According to r²SCAN, Y$_2$GaSbO$_7$ in No. 74 has an E$_{form}$ of -2.82 eV per atom.
According to phonons at Γ and the response to a field (r²SCAN+rVV10), orthorhombic antiperovskite Ba$_3$SiO (temperature: 600, bands: hse06, carriers: electrons, doping: 19) has a total (electronic + ionic) dielectric constant passed to AMSET of 34.5 and an effective polar phonon energy of 27 meV.
At the r²SCAN+rVV10 level, CdZnInSbTe$_2$ in No. 8 shows a volumetric mass density of 5.71 g/cm^3, a decomposition energy ΔE$_d$ (compound minus competing phases) of 34 meV atom⁻¹ and a cohesion energy of 2.63 eV per atom.
According to r²SCAN+U, ordered W$_{0.5}$Mo$_{1.5}$O$_3$ in No. 146 (temperature: 300) (remark: without scattering by spins) has a maximum directional κ$_L$ at 300 K from the r2SCAN+U phonon Boltzmann transport equation of 27.12 W m-1 K-1, an average κ$_L$ at 300 K without isotope scattering (r2SCAN+U, phonon BTE) of 19.09 W m-1 K-1, a κ$_{ph}$,a (300 K, r2SCAN+U BTE) of 14.52 W m-1 K-1, a b-axis lattice thermal conductivity κ$_l$ at T = 300 K from Boltzmann transport theory at the r²SCAN+U level of 14.52 W m-1 K-1 and a c-axis lattice thermal conductivity at 300 K from the Boltzmann transport equation with r2SCAN+U of 27.12 W m-1 K-1.
According to r²SCAN, for one domain at 0 K, CdZnO2 in Pmn21 has an unsigned longitudinal piezoelectric modulus d in the c direction of 54.3 pC/N.
At the HSE06 level, Hg2WO4 in Pc shows a calculated minimum direct band gap of 3.28 eV, a bandgap calculated with spin–orbit coupling (SOC) of 2.90 eV, a volumetric mass density of 9.17 g/cm^3 and a decomposition energy ΔE$_d$ (compound minus competing phases) of 32 meV atom⁻¹.
At the r²SCAN+rVV10 level, InBi2 in P-3m1 shows a current spin polarization P (majority minus minority) of 0.00 %, a root mean square Fermi velocity of 13.14 10⁵ m/s, a minimum plasma frequency over all directions of 7.84 eV, a resistivity–mean free path product of 9.9 10⁻¹⁶ Ω m², a ρλ figure of merit along the optimum axis of 8.4 10⁻¹⁶ Ω m² and a resistivity scaling figure of merit ρ$_0$ × λ (worst axis) of 10.9 10⁻¹⁶ Ω m².
At the r²SCAN level, In$_2$SbN in No. 33 shows an incompressibility of 77 GPa.
According to HSE06, Ba$_3$Ir$_2$O$_9$ in No. 187 has a mean atomic volume of 15.0 Å^3/atom.
At the PBEsol level, K$_2$C$_8$(BH$_4$) in No. 160 shows a mean atomic volume of 12.3 Å^3/atom.
At the r²SCAN level, LuNiC2 in Cm shows a calculated E$_{gap}$ of 0.00 eV.
At the r²SCAN+rVV10 level, MgTe in No. 136 shows a mean atomic volume of 34.8 Å^3/atom. In experiments on MgTe (P63mc), the volume is 32.42 Å³/atom (diffraction).
At the HSE06 level, LiI in No. 225 shows a calculated E$_{gap}$ of 5.31 eV. Experimentally, it has a band gap of 6.1 eV (NaCl structure).
According to AMSET without the carriers' screening of phonons (r²SCAN's bands fitted to HSE06's, with spin-orbit coupling), NbP2S8 in P-4n2 has a μ$_p$ at 900 K from AMSET of 0.0 cm² V⁻¹ s⁻¹, a maximum p-type power factor at 900 K from AMSET of 0.4 μW/(cm K²), an AMSET thermopower at 900 K for 10¹⁹ cm⁻³ hole doping of 508 μV K⁻¹, a figure of merit zT at 900 K and optimal hole doping, using an assumed value of κ$_l$ of 0.03, an AMSET hole mobility along the second-best axis at 900 K of 0.0 cm² V⁻¹ s⁻¹ and an intrinsic hole–polar-phonon scattering rate at 900 K of 529.2 per ps.
At the Boltzmann equation in r²SCAN+D4 level, 2H-WTe2 in P63/mmc (temperature: 300) shows an isotropic average of the lattice thermal conductivity tensor at 300 K (Boltzmann transport, r2SCAN meta-GGA) of 16.44 W m-1 K-1, a smallest principal value of the lattice thermal conductivity tensor at 300 K from the Boltzmann transport equation with r²SCAN of 1.50 W m-1 K-1, a max/min LTC anisotropy at 300 K (DFT-r2SCAN + BTE) of 15.96, a r2SCAN Boltzmann-equation mean phonon linewidth relative to frequency at 300 K of 0.36 % and a relative coherence contribution to the lattice thermal conductivity at 300 K (BTE, r2SCAN) of 0.14 %.
At the r²SCAN level, BaAcScZrO$_6$ in No. 1 shows a mean atomic volume of 14.3 Å^3/atom.
At the r²SCAN level, the (0001) surface of AlNbO$_3$ in No. 187 shows a specific surface energy of 1.87 J/m^2.
At the a fit to the RPA's screening (on r²SCAN's bands) level, ZnAl2GeN4 in Pmn21 shows a range-separation parameter of the model dielectric function of 1.40 Å⁻¹.
At the r²SCAN level, the (0001) surface of Li$_2$Hg in No. 180 shows a work function φ of 3.63 eV.
According to HSE06, Ag$_2$ZnSiTe$_4$ in No. 31 has a calculated minimum direct band gap of 1.08 eV.
According to r²SCAN, Tc3CO in P-3m1 has a mean atomic volume of 11.7 Å^3/atom.
According to HSE06+D3, TiO$_2$ in No. 148 has a calculated minimum direct band gap of 4.78 eV, a volumetric mass density of 3.68 g/cm^3 and a decomposition energy ΔE$_d$ (compound minus competing phases) of 95 meV atom⁻¹. In experiments on TiO2 (anatase, I41/amd), the smallest direct gap is 3.5 eV. In experiments on TiO2 (phase not stated), the density is 4.1 g/cm³.
At the r²SCAN level, Mg$_3$N$_2$ in No. 167 shows an ε$_∞$ (r2SCAN) of 5.40.
According to Boltzmann equation in the hybrid HSE06, ZnGeN$_2$ in No. 122 (temperature: 300, grain: 20) has a mean phonon thermal conductivity at 300 K from Boltzmann transport with the HSE06 hybrid functional of 65.38 W m-1 K-1, a lattice thermal conductivity along the least conductive direction at 300 K (BTE, HSE06) of 62.82 W m-1 K-1, a κ$_L$ anisotropy (max/min) at 300 K from the HSE06 phonon BTE of 1.12, a mode-averaged relative phonon linewidth ⟨Γ/ω⟩ (HSE06 + BTE, 300 K) of 0.64 %, a HSE06 BTE fraction of phonon thermal conductivity arising from intermode tunneling at 300 K of 0.46 % and a HSE06 mean lattice thermal conductivity κ$_{lat}$ at 300 K including boundary scattering in 20 nm grains of 8.5 W m-1 K-1.